Simulation summary

In the lab, SnS1.2Se0.8 (alloy, P-3m1) shows a band gap of 1.71 eV (300 K, piezoreflectance).
Q: What does HSE06+D3(BJ) give for Sn5S6Se4 (P3m1)?
A: The calculated largest energy gap near the Fermi level is 1.328 eV and the calculated energy gap between occupied and unoccupied states is 1.328 eV.

Task: estimate the LC-ωPBE result for a silver-on-copper substitution in CuNO3 (R-3c) (substitution level 1/8).
Answer: calculated largest energy gap near the Fermi level 6.553 eV and calculated energy gap between occupied and unoccupied states 6.553 eV